Crystal	Space group	System	experiment	Method	Remark	Result
AlCu7	P-6m2	-	-	HISS+SOC	doubtful	mean density of states in a window of roughly ±0.2 eV centred on EF 0.149 states/eV per atom
WSeTe	C2/m	-	-	SCAN	-	mean density of states in a window of roughly ±0.2 eV centred on EF 0.224 states/eV per atom
Pd3ZrSc2	P4/mmm	-	-	MN15-L	-	mean density of states in a window of roughly ±0.2 eV centred on EF 0.830 states/eV per atom
InBa5	P4/mmm	-1.2% (100) biaxial strain	-	rev-vdW-DF2	-	mean density of states in a window of roughly ±0.2 eV centred on EF 1.486 states/eV per atom
RhCaN	P4/mmm	-	-	WC	-	mean density of states in a window of roughly ±0.2 eV centred on EF 0.453 states/eV per atom; avg. Fermi velocity vF 6.362 10⁵ m/s
CdCa2NSb	P4/mmm	-	-	WC	-	mean density of states in a window of roughly ±0.2 eV centred on EF 0.105 states/eV per atom
AlPd2Y	P63/mmc	-	-	OFR2	-	mean density of states in a window of roughly ±0.2 eV centred on EF 0.568 states/eV per atom
CeHI2	P63/mmc	-	-	rVV10	-	mean density of states in a window of roughly ±0.2 eV centred on EF 1.567 states/eV per atom; spin polarisation near the Fermi level 100 %; maximum local spin moment 0.915 μ_B
Zn3AuMg2	R-3m	-	-	DFT (r2SCAN)	-	mean density of states in a window of roughly ±0.2 eV centred on EF 0.243 states/eV per atom
Ag5Cu3	P4/mmm	+1.5% uniaxial strain along [110], other dimensions held	-	DFT (r2SCAN)	-	mean density of states in a window of roughly ±0.2 eV centred on EF 0.268 states/eV per atom
InAu2Cu	P4/mmm	-	-	DFT (r2SCAN)	-	mean density of states in a window of roughly ±0.2 eV centred on EF 0.271 states/eV per atom; avg. Fermi velocity vF 12.49 10⁵ m/s; Drude plasma energy ħω_p averaged over directions 8.504 eV; intraband plasma frequency ωp (E ∥ ab) 8.389 eV; intraband plasma energy for polarisation parallel to the c axis 8.729 eV; orientationally averaged ρλ figure of merit 9.036 10⁻¹⁶ Ω m²
InGaAsSb	R3m	-	-	mBEEF	-	mean density of states in a window of roughly ±0.2 eV centred on EF 0.070 states/eV per atom
AuInPd2	P4mm	-	-	DFT (r2SCAN)	-	mean density of states in a window of roughly ±0.2 eV centred on EF 0.329 states/eV per atom
AlFeCo2	Fm-3m	-3% (001) biaxial strain	CoFe0.5Al0.5 (Pm-3m): ordered moment = 2.68 μB (film, 10 nm, for Fe, 300 K, XMCD sum rules)	r2SCAN+rVV10	-	mean density of states in a window of roughly ±0.2 eV centred on EF 0.253 states/eV per atom; avg. Fermi velocity vF 6.359 10⁵ m/s; spin polarisation near the Fermi level 46.43 %; maximum local spin moment 2.918 μ_B; strain energy 19.49 meV atom⁻¹; average in-plane normal stress (+ tensile, − compressive) -9.404 GPa
AlIrY	P-62m	-	-	hybrid DFT (HSE06)	-	mean density of states in a window of roughly ±0.2 eV centred on EF 0.556 states/eV per atom
SnTaBa2O6	P4/mmm	at 16 GPa	-	DFT (LDA)	-	mean density of states in a window of roughly ±0.2 eV centred on EF 0.288 states/eV per atom
Ca2Pd3Ga	R-3m	-	-	hybrid DFT (HSE06)	-	mean density of states in a window of roughly ±0.2 eV centred on EF 0.348 states/eV per atom; isotropic shear modulus μ (Hill approximation) 35.30 GPa; isotropic Young's modulus in the Voigt–Reuss–Hill (VRH) scheme 93.31 GPa; single-crystal elastic constant C11 145.8 GPa; single-crystal elastic constant C12 49.93 GPa; single-crystal elastic constant C13 56.51 GPa
V4C	I41/amd	-	-	SOGGA	-	mean density of states in a window of roughly ±0.2 eV centred on EF 0.666 states/eV per atom
CuAg	P63/mmc	lattice fixed to that of SnCu	-	DFT (r2SCAN)	-	mean density of states in a window of roughly ±0.2 eV centred on EF 0.288 states/eV per atom; avg. Fermi velocity vF 8.334 10⁵ m/s; Drude plasma energy ħω_p averaged over directions 6.599 eV; intraband plasma frequency ωp (E ∥ ab) 6.153 eV; intraband plasma energy for polarisation parallel to the c axis 7.411 eV; orientationally averaged ρλ figure of merit 12.02 10⁻¹⁶ Ω m²
V2B3	Cmcm	+1% (001) biaxial strain	-	DFT (r2SCAN)	-	mean density of states in a window of roughly ±0.2 eV centred on EF 0.388 states/eV per atom; strain energy 3.524 meV atom⁻¹; average in-plane normal stress (+ tensile, − compressive) 6.652 GPa
L12 Cu3Pd	-	at 3 GPa	-	rMS-RPBEl	-	mean density of states in a window of roughly ±0.2 eV centred on EF 0.384 states/eV per atom; avg. Fermi velocity vF 6.916 10⁵ m/s
Zr3NiAgCuAl3	P-6	-	-	AM05	-	mean density of states in a window of roughly ±0.2 eV centred on EF 0.542 states/eV per atom
InSrN	P4/nmm	-	-	hybrid DFT (HSE06)	-	mean density of states in a window of roughly ±0.2 eV centred on EF 0.135 states/eV per atom
Ag4SrAs2	R-3m	-	-	DFT (r2SCAN)	-	mean density of states in a window of roughly ±0.2 eV centred on EF 0.081 states/eV per atom